First-principles data

| crystal | space group | method | result | experiment |
|---|---|---|---|---|
| NbVFe4 | F-43m | r2SCAN | L* (CIELAB colour) 81; redness (a*) 0.00; yellowness (b*) 3; metric chroma C*ab 3 | - |
| Sr2Ti6O11N2 | Cm | r2SCAN | energy above hull (E_hull) 54 meV per atom; E_coh 6.52 eV/atom; ρ_calc 4.22 g cm⁻³ | - |
| Ag2PbSnBr6 | R-3 | r2SCAN+rVV10 | Bader partial charge averaged over Ag sites 0.51 e; Bader partial charge averaged over Pb sites 1.21 e; Bader partial charge averaged over Sn sites 1.20 e; Bader partial charge averaged over Br sites -0.57 e | - |
| intermetallic YRhGa4Al | P4/mmm | r2SCAN | number of 4d electrons per yttrium atom in filled states 2.5; yttrium 4d band centre (filled states only, Fermi level at zero) -2.88 eV; number of 4d electrons per rhodium atom in filled states 8.4; rhodium 4d band centre (filled states only, Fermi level at zero) -3.11 eV; number of 4s electrons per gallium atom in filled states 1.1; gallium 4s band centre (filled states only, Fermi level at zero) -6.75 eV | - |
| CuAl2-type Zr2Ni | - | r2SCAN | position of the reflectivity dip 440 nm; reflectance at the local minimum of the reflection spectrum 52 % | - |
| C20H16N6O8S2 | P-1 | r2SCAN+rVV10 | S-site Vzz 19.0 ×10²¹ V/m²; (Vxx − Vyy)/Vzz at the S site 0.78; size of the S NMR quadrupolar coupling CQ 31.9 MHz; highest NQR transition frequency for S 17.5 MHz | - |
| ScAg6Zn5 | Cmmm | r2SCAN | Ag–Zn nearest-neighbor distance 2.67 Å; Sc–Ag nearest-neighbor distance 2.84 Å | - |
| ordered Ga0.25Al0.75N | Pm | HSE06 | calculated electronic band gap 4.93 eV | Ga0.25Al0.75N (alloy, wurtzite, P63mc): band gap 5.25 eV (film, 300 K, deep-UV photoluminescence) |
| lanthanum indium sulfide (La3InS6) | Cmc2_1 | r2SCAN+rVV10 | energy above hull (E_hull) 23 meV per atom; E_coh 5.47 eV/atom; ρ_calc 4.50 g cm⁻³ | La3InS6 (La3InS6 type, P21212): density 5.1 g/cm³ (single crystal, X-ray density) |
| C14H10FN3O | P-1 | r2SCAN+rVV10 | ⟨V_Bader⟩(C) 10.0 Å3; ⟨V_Bader⟩(H) 5.8 Å3; ⟨V_Bader⟩(O) 17.5 Å3; ⟨V_Bader⟩(N) 13.0 Å3; ⟨V_Bader⟩(F) 16.5 Å3 | - |
| quaternary Heusler FeCoRuSi | - | r2SCAN | logarithmic volume derivative of the magnetic moment 0.28; inverse volume compressibility 241 GPa | - |
| thallium lead osmium oxide (Tl2PbOsO6) | R-3 | r2SCAN shifted to the HSE06 gap | refractive index n (λ → ∞) 3.79; electronic part of the relative permittivity (εel) 14.4; n(589 nm) 2.52; zero-frequency electronic birefringence Δn(0) 0.085; birefringence at 589 nm 0.033; E_onset (direct absorption, α = 1/μm) 0.92 eV | - |